DFT results

| compound | symmetry | case | method | remark | result | measured |
|---|---|---|---|---|---|---|
| BaPbHf2O6 | Pmm2 | - | PBEsol | - | average volume per atom 14.4 Å3/atom | - |
| hexagonal BaSrMn2O6 | #187 | FM state | PBEsol | - | ΔHf -2.33 eV/atom | - |
| PdSe2 | Pa-3 | - | r2SCAN | - | mean density of states in a window of roughly ±0.4 eV centred on EF 0.535 states/eV per atom | - |
| TiO2(B) | C2/m | +1% uniaxial strain along [010] | PBE | - | average volume per atom 12.2 Å3/atom | unstrained TiO2 (P42/mnm): volume = 10.41 Å³/atom (diffraction) |
| rhombohedral VTiCN | #160 | - | PET-OMat-S (machine-learned potential) | - | average volume per atom 9.4 Å3/atom | - |
| CrWB2 | Amm2 | +1.2% biaxial strain in the (100) plane | LDA | - | computed band gap 0.00 eV | - |
| monoclinic InScO3 | #10 | - | SevenNet-0 (machine-learned potential) | - | G_VRH 33.13 GPa; isotropic Young's modulus in the Voigt–Reuss–Hill (VRH) scheme 91.63 GPa; ν_VRH 0.383; polycrystalline longitudinal sound velocity 5.570 km s⁻¹; speed of sound (shear waves, polycrystal) 2.426 km s⁻¹; Debye temperature from elastic constants 353.8 K | - |
| orthorhombic HfTi2VSi4 | #25 | pressurized to 8 GPa | r2SCAN | - | average volume per atom 14.4 Å3/atom | - |
| tetragonal TiWO5 | #107 | - | rSCAN | - | computed Eg (direct) 1.069 eV | - |
| monoclinic NiPSe3 | #12 | - | rev-vdW-DF2 | - | ΔHf -0.13 eV/atom | - |
| tetragonal ordered W0.5Mo0.5 | #141 | - | vdW-DF2 | - | ΔHf 0.00 eV/atom | - |
| monoclinic CoTeO2F2 | #15 | - | r2SCAN | - | maximum local spin moment 2.740 μB | - |
| tetragonal Cu2CoSnSe4 | #121 | -1.2% (110) biaxial strain | PBEsol | - | cell parameter a 5.634 Å; length of lattice vector c 10.90 Å; calculated density 5.958 g/cm^3; mean NN distance 2.364 Å; minimum first-shell coordination distance d_min of Sn 2.617 Å; maximum first-shell Sn–neighbour separation r_max 2.630 Å | unstrained Cu2CoSnSe4 (I-42m): a = 5.671, c = 11.33 Å (295 K, powder XRD); unstrained Cu2CoSnSe4 (tetragonal, I-42m): density = 5.6699 g/cm³ (calculated from X-ray cell) |
| monoclinic AgCuAl3 | #8 | - | EAM (force field) | doubtful: it relaxed to a cell whose proportions differ from the given one's by over 8%; without LO-TO splitting | highest phonon wavenumber at q = 0 (without LO–TO splitting) 279 cm-1 | - |
| tetragonal Zr2HfO6 | #139 | pressurized to 1.5 GPa | PBEsol | - | average volume per atom 10.7 Å3/atom | - |
| beta-H2NiO2 | - | +0.75% (0001) biaxial strain | rev-vdW-DF2 | - | magnetization M 0.40 μB per atom | - |